| crystal | space group | case | observed | method | remark | computed minimum direct band gap [eV] |
|---|---|---|---|---|---|---|
| rhombohedral Li2Co3BiO8 | R-3m, rhombohedral | - | - | r²SCAN | - | 1.177 |
| InBN2 | P3m1 | - | - | HSE06@PBE | - | 1.876 |
| GaP | P63mc | on the lattice of InP | unstrained GaP (F-43m): smallest direct gap = 2.78 eV (E0 end point of the alloy series) | HSE06 | - | 0.374 |
| GeSi2O6 | C2 | -1% uniaxial strain along [100] | - | PBE | - | 4.611 |
| CuAu-I-type GaAs0.5Sb0.5 | - | - | GaAs0.5Sb0.5 (alloy, F-43m): band gap = 0.81 eV | r2SCAN+D4 | - | 0.295 |
| orthorhombic AlBN2 | Pmn2_1, orthorhombic | - | - | PBEsol | - | 4.476 |
| chalcopyrite lithium indium telluride | I-42d, tetragonal | - | band gap = 1.5 eV (tetragonal, direct) | HSEsol | - | 2.017 |
| LiNbO3-type lithium tantalate | - | +2.4% (11-20) biaxial strain, out-of-plane dimension fixed | unstrained LiTaO3 (R3c): smallest direct gap = 4.9 eV (298 K) | r²SCAN | - | 4.144 |
| SnPbGe3SiN8 | Pm | - | - | HSE06@PBE | - | 1.761 |
| rhombohedral Pb4GeSeTe4 | R3m, rhombohedral | -0.8% equibiaxial strain in (0001) | - | PBE | - | 0.352 |
| monoclinic ScPS2Te2 | C2, monoclinic | - | - | PBE+D3(BJ) | - | 0.347 |
| CsReN2F2 | C2/c | +1% uniaxial strain along [100] | - | PBEsol | - | 1.067 |
| Mg3Cd3S4Se2 | Cm | - | - | WC | - | 0.655 |
| Mg2CdZnSe4 | C2/m | - | - | HSE06@PBE | - | 1.286 |
| rhombohedral ordered In0.5Al0.5Sb | R3m, rhombohedral | - | - | HSE06@PBE | - | 0.774 |
| monoclinic ZrSn3S8 | C2/m, monoclinic | - | - | LDA | doubtful: the gap is so narrow that the bands may be crossed or inverted | 0.503 |